{"formula": "Fe2TeO6", "sg": "P42/mnm", "xc": "r2SCAN+U", "largest atomic moment [μB]": 4.02, "magnetisation [T]": 0.00, "lead of parallel spins over the best other order [meV per magnetic atom]": -85, "observed": "ordered moment 4.35 μB (for Fe, 3 K, neutron powder diffraction)"}
{"formula": "FeC2", "sg": "P-6m2", "xc": "DFT (r2SCAN)", "net moment [μB per atom]": 0.0}
{"formula": "K3Sn(B12Br12)Br3", "sg": "R3", "xc": "DFT (r2SCAN)", "net moment [μB per atom]": 0.0}
{"formula": "AgZnGaS3", "sg": "Cm", "xc": "DFT (r2SCAN)", "bulk modulus [GPa]": 71}
{"formula": "Ra2LuPaO6", "sg": "Fm-3m", "xc": "PBE0, of the electrons alone, at long wavelengths", "birefringence": 0.000, "refractive index": 1.985}
{"formula": "hafnium tungstate", "sg": "C2/c", "xc": "hybrid DFT (HSE06)", "calculated band gap [eV]": 4.7}
{"formula": "CuPt-ordered Ga2AsP", "sg": "R3m", "case": "(01-18) surface", "xc": "r2SCAN+rVV10", "surface energy [J/m²]": 0.9}
{"formula": "α-lanthanum(III) sulfide", "xc": "r2SCAN+rVV10", "density [g/cm³]": 4.98, "energy above competing phases [meV/atom]": -77, "cohesive energy [eV/atom]": 6.06, "observed": "density 5 g/cm³ (orthorhombic); La2S3 (phase not stated): cohesive energy 6.04 eV per atom (heats of formation)"}
{"formula": "TlI2", "sg": "P21/c", "case": "(100) surface", "xc": "r2SCAN+rVV10", "surface energy [J/m²]": 0.2}
{"formula": "YZr2Pt2AuSb4", "sg": "I-42d", "xc": "DFT (r2SCAN)", "volume [Å³ per atom]": 22}
{"formula": "HgBi2", "sg": "P-3m1", "case": "(0001) surface", "xc": "r2SCAN+rVV10", "surface energy [J/m²]": 0.4}
{"formula": "K4Cu6O5", "sg": "P-62c", "case": "temperature: 300", "xc": "Boltzmann equation in r2SCAN+U", "mean lattice thermal conductivity in r2SCAN+U at 300 K [W/(m K)]": 0.58, "lattice thermal conductivity in its worst direction at 300 K by the Boltzmann equation in r2SCAN+U [W/(m K)]": 0.46, "ratio of the best direction's lattice thermal conductivity to the worst's at 300 K by the Boltzmann equation in r2SCAN+U": 1.78, "mean width of the phonons, as a share of their frequency, at 300 K by the Boltzmann equation in r2SCAN+U [%]": 6.70, "share of the lattice thermal conductivity that is tunnelling between modes at 300 K by the Boltzmann equation in r2SCAN+U [%]": 43.00}
{"formula": "(10-13)-oriented ScNb3O6 surface", "sg": "P6322", "xc": "DFT (r2SCAN)", "remark": "may be polar", "surface energy [J/m²]": 1.9}
{"formula": "V2O5", "sg": "C2/m", "xc": "r2SCAN+U+rVV10", "density [g/cm³]": 3.49, "energy above competing phases [meV/atom]": 13, "observed": "V2O5 (Pmmn): density 3.357 g/cm³"}
{"formula": "SbCl2F", "sg": "Pnma", "xc": "HSE06+D3", "calculated least direct gap [eV]": 4.62, "density [g/cm³]": 3.62, "energy above competing phases [meV/atom]": 28}
{"formula": "NiPtS2", "sg": "Pmna", "xc": "r2SCAN+rVV10", "net moment [μB per atom]": 0.0}